Computed values

DFT (PBEsol) run on AlB2-type TiB₂ (remark: doubtful) finished: phonon contribution to the basal-plane electrical resistivity at 300 K = 5.999 μΩ·cm, e-ph resistivity at 300 K (I ∥ c) = 7.565 μΩ·cm [expt.: resistivity 9 μΩ cm (298 K), resistivity 6.5 μΩ cm (single crystal, along c, 293 K)]
PBE+rVV10L run on brucite MgH₂O₂, under uniaxial strain of +0.5% in the [11-20] direction finished: calculated lowest direct bandgap = 4.272 eV
DFT (r2SCAN) run on HfNbN2 (space group P-6m2) finished: (ρλ)_ab = 11.04 10⁻¹⁶ Ω m², ρ0 × λ (∥ c) = 35.20 10⁻¹⁶ Ω m²
DFT (PBEsol) run on ringwoodite (Mg₂SiO₄), under uniaxial strain of +2.4% in the [001] direction finished: calculated lowest direct bandgap = 4.757 eV [expt.: unstrained Mg2SiO4 (forsterite, Pnma): band gap 7.8 eV]
DFT (PBEsol) run on Hg₂SeTe (space group #115), in the unit cell of Cd₂SeTe finished: average distance from each atom to its closest neighbor = 2.698 Å, avg. NN distance at the Hg site (4 neighbors) = 2.726 Å
DFT (PBE) run on InAl2Sb3 (space group I-4m2) finished: direction-averaged hole mass mh (harmonic mean) = 0.100 mₑ
DFT (r2SCAN) run on Ta₂Si (space group #140) finished: mean density of states in a window of roughly ±0.2 eV centred on EF = 0.505 states/eV per atom, intraband plasma frequency ωp (isotropic average) = 3.617 eV, ħω_p,ab = 3.328 eV, Drude plasma energy ħω_p along the c axis = 4.136 eV, product of resistivity and electron mean free path, averaged over directions = 16.77 10⁻¹⁶ Ω m², (ρλ)_ab = 18.12 10⁻¹⁶ Ω m²
PBEsol+D3 run on orthorhombic SiS2 (space group Ibam), +1.2% uniaxial strain along [100] finished: atomic volume = 22.8 Å3/atom [expt.: unstrained SiS2 (Ibam): volume 24.96 Å³/atom (diffraction)]
DFT (PBEsol) run on TlInS₂-II (space group #166) (remark: doubtful) finished: c-axis lattice thermal conductivity at 300 K = 1.059 W/m-K
DFT (PBEsol) run on Zr₂Ag (space group #139), under biaxial strain of -0.75% in the (001) plane finished: calculated band-gap energy = 0.00 eV
hybrid DFT (HSE06) run on Cu₂O (space group #224), under 4 GPa finished: calculated band-gap energy = 2.14 eV [expt.: Cu2O (Pn-3m) at ambient pressure: band gap 2.1 eV (298 K)]
GW (G₀W₀@PBEsol) run on c-BN, under biaxial strain of +1% in the (111) plane finished: calculated lowest direct bandgap = 10.83 eV [expt.: BN (hexagonal (layered), P63/mmc): smallest direct gap 6.42 eV (film, 300 K, photocurrent excitation spectroscopy)]
GW (G₀W₀@PBE) run on 1T-SnSe₂ finished: calculated band-gap energy = 0.68 eV [expt.: band gap 1.2 eV (300 K, optical absorption)]
DFT (PBEsol) run on MoB (space group #187), in the unit cell of MoC finished: calculated band-gap energy = 0.00 eV [expt.: unstrained MoB (phase not stated): band gap 0 eV (a metal, no gap)]
PET-OMat-S (machine-learned potential) run on NiCuAl₂ (space group #123), in the unit cell of PtCuAl₂ (remark: without LO-TO splitting) finished: highest Γ-point phonon frequency = 285 cm^-1
PET-MAD-S 1.6 (machine-learned potential) run on HfTaC (space group P3m1) (remark: without LO-TO splitting) finished: highest Γ-point phonon frequency = 568 cm^-1